Computed values

crystal & space group & system & functional & remark & result & lab value \\
\hline
Al3PAsSb & P3m1 & -3% biaxial strain in the (0001) plane & LAK & - & cell volume per atom 23.7 Å^3/atom & - \\
Mn3Ag2Cu5 & P4/mmm & - & GGA-PBEsol & - & electronic density of states near the Fermi level (within about 0.2 eV) 0.598 states/eV per atom; spin polarisation of the electronic states near the Fermi level -53.73 %; largest single-site spin moment (m_max) 3.414 μ_B & - \\
Ga2AsSb & P3m1 & - & GGA-PBEsol & doubtful & cell volume per atom 25.6 Å^3/atom & - \\
Sb3Se2 & P-421m & at the lattice parameters of Au3Se2 & AM05 & - & electronic density of states near the Fermi level (within about 0.2 eV) 0.335 states/eV per atom & - \\
VTi2CN2 & Imm2 & - & GGA-PBEsol & - & theoretical VBM–CBM gap 0.00 eV & - \\
IrPtSi2 (iridium platinum silicide) & Pmm2 & - & GGA-PBEsol & - & electronic density of states near the Fermi level (within about 0.4 eV) 0.338 states/eV per atom & - \\
MoSi2-type Al2Os & - & +0.8% equibiaxial strain in (001) & HSE06+D3(BJ)+SOC & doubtful: the step to a band edge, which was taken from another method's bands, may not hold here & theoretical VBM–CBM gap 1.06 eV & - \\
CoMnO3 (cobalt manganese oxide) & R-3 & uniaxial strain ∥ [0001]: +3%, transverse dimensions constant & PET-OMat-S (machine-learned potential) & - & energy difference ΔE with respect to the unstrained lattice 6.707 meV per atom; applied uniaxial stress (σ > 0 for tension) 7.021 GPa & - \\
PtNi3Si4 & Pm & +1.12% shear strain between [100] and [010] & rVV10 & - & electronic density of states near the Fermi level (within about 0.2 eV) 0.325 states/eV per atom; energy difference ΔE with respect to the unstrained lattice 0.495 meV per atom; shearing stress (τ) 1.067 GPa & - \\
TaMnZnAl9 & P-6m2 & - & SevenNet-0 (machine-learned potential) & - & elastic constant C11 129.0 GPa; elastic constant C12 90.11 GPa; elastic constant C13 63.56 GPa; elastic constant C33 94.94 GPa; elastic constant C44 -0.97 GPa & - \\
Si5Ge3Sn2 & R3m & -1.5% equibiaxial strain in (0001) & WC & - & electronic density of states near the Fermi level (within about 0.2 eV) 0.091 states/eV per atom & - \\
HfSi3C4 & P3m1 & - & mBJ & - & harmonic average of the effective mass of holes over crystal directions 0.510 m0 & - \\
SrRuO3 & P4/mbm & - & GGA-PBE & - & cell volume per atom 12.5 Å^3/atom & SrRuO3 (Pnma): volume = 12.08 Å³/atom (diffraction) \\
L12 Pt3Ti & Pm-3m & - & SevenNet-0 (machine-learned potential) & - & longitudinal acoustic velocity (polycrystalline average) 4.275 km/s; isotropic aggregate V_S 1.833 km/s; θ_D from the mean sound velocity 247.6 K & - \\
LiIrIn2 intermetallic & Fm-3m & - & vdW-DF-cx & - & electronic density of states near the Fermi level (within about 0.2 eV) 0.376 states/eV per atom; mean magnitude of the group velocity on the Fermi surface 8.770 10⁵ m/s; Voigt–Reuss–Hill shear modulus 39.16 GPa; Young's modulus (Voigt–Reuss–Hill average) 105.2 GPa; elastic constant C11 131.3 GPa; elastic constant C12 101.8 GPa & - \\
Zn3MgS3Se & R3m & +1% [1-100] uniaxial strain & GGA-PBEsol & - & ⟨ε_⊥⟩ -0.305 % & - \\